{"compound": "chalcopyrite InCuTe2", "method": "PBEsol", "elastic constant C33 [GPa]": 67.8, "elastic constant C44 [GPa]": 28.6, "elastic constant C66 [GPa]": 29.2}
{"compound": "A15 Cr3Si", "method": "vdW-DF-cx", "isotropic shear modulus [GPa]": 163, "isotropic Young's modulus [GPa]": 405, "isotropic Poisson's ratio": 0.243, "elastic constant C11 [GPa]": 512, "elastic constant C12 [GPa]": 139, "elastic constant C13 [GPa]": 139, "experiment": "shear modulus = 137 GPa, Young's modulus = 342 GPa (single crystal, Voigt-Reuss mean of ultrasonic elastic constants), Poisson's ratio = 0.286, C11 = 416 GPa, C12 = 98.7 GPa"}
{"compound": "B2 CuSc", "method": "HSEsol", "volume [Å³/atom]": 17, "experiment": "volume = 17.26 Å³/atom (diffraction)"}
{"compound": "barite (BaSO4)", "method": "PBE", "electronic permittivity": 2.81}
{"compound": "triclinic InHg7S6Cl5", "space_group": "P-1, triclinic", "method": "HSE06, corrected for spin-orbit coupling", "calculated least direct gap [eV]": 2.59}
{"compound": "FeBr2", "space_group": "P-3m1", "method": "r2SCANh", "formation energy [eV/atom]": -0.9, "experiment": "formation enthalpy = -59.5 kcal/mol (298 K)"}
{"compound": "cubic CeB6", "space_group": "Pm-3m, cubic", "method": "HSE06+D3", "lattice constant a [Å]": 4.088, "experiment": "a = 4.141 Å (cubic hexaboride)"}
{"compound": "AgPd(IO3)3", "space_group": "P-1", "system": "on the r2SCAN structure", "method": "B3LYP", "remark": "it relaxed far from the starting structure", "calculated band gap [eV]": 3.6}
{"compound": "cubic Laves phase Ni2Sc", "method": "vdW-DF3-opt2", "magnetic moment [μB/atom]": 0.0}
{"compound": "Heusler MnRu2Si", "method": "LDA", "spin moment of Mn [μB]": 2.75}
{"compound": "spinel In2CdO4", "system": "on the r2SCAN structure", "method": "HSE06 with spin-orbit coupling", "calculated least direct gap [eV]": 2.60}
{"compound": "orthorhombic NaInTe2O6", "space_group": "Pbca, orthorhombic", "method": "PBE", "volume [Å³/atom]": 16, "experiment": "volume = 14.96 Å³/atom (298 K, diffraction)"}
{"compound": "monoclinic AlCl3", "space_group": "C2/m, monoclinic", "method": "RPBE", "formation energy [eV/atom]": -1.5, "experiment": "formation enthalpy = -706 kJ/mol (298 K)"}
{"compound": "tetragonal Au2Ti", "space_group": "I4/mmm, tetragonal", "method": "r2SCAN+D4", "formation energy [eV/atom]": -0.5}
{"compound": "orthorhombic Ti4BaO9", "space_group": "Pmmn, orthorhombic", "method": "r2SCAN", "cohesive energy [eV per atom]": 6.68}
{"compound": "monoclinic WNiO4", "space_group": "P2/c, monoclinic", "method": "r2SCAN", "calculated band gap [eV]": 2.2, "experiment": "optical gap = 3.0 eV (from a Tauc plot that assumes an indirect gap, at room temperature, by optical absorption, on a platelet of compacted powder)"}
{"compound": "tetragonal EuSe2", "space_group": "I4/mcm, tetragonal", "method": "PBE+D3", "spin moment of Eu [μB]": 6.68}
{"compound": "NbRh3", "space_group": "Pm-3m", "method": "PBE", "volume [Å³/atom]": 15, "experiment": "volume = 14.34 Å³/atom (diffraction)"}
{"compound": "CrOCl", "space_group": "Pmmn", "method": "r2SCAN+U+rVV10, at 300 K with vibrations", "volume [Å³/atom]": 16}
{"compound": "monoclinic Sn2P2S6", "space_group": "Pc, monoclinic", "method": "HSE06", "remark": "it relaxed far from the starting structure", "calculated band gap [eV]": 2.9}
{"compound": "hexagonal Laves phase Fe2Ta", "method": "PBEsol", "magnetic moment [μB/atom]": 0.1}
{"compound": "monoclinic Ga2S3", "space_group": "Cc, monoclinic", "method": "RPBE", "volume [Å³/atom]": 24, "experiment": "volume = 21.34 Å³/atom (294 K, diffraction)"}
{"compound": "monoclinic W18O49", "method": "PBEsol", "lattice constant a [Å]": 14.049, "lattice constant b [Å]": 3.787, "lattice constant c [Å]": 17.709, "cell angle β [degrees]": 110.61, "experiment": "a = 18.334, b = 3.786, c = 14.044 Å (diffraction structure determination, on the paper's own axes)"}
{"compound": "Nd2Te3", "space_group": "Pnma", "method": "r2SCAN", "formation energy [eV/atom]": -1.7, "experiment": "Nd2Te3 (phase not stated): formation enthalpy = -190 kcal/mol, or -1.65 eV/atom (298 K)"}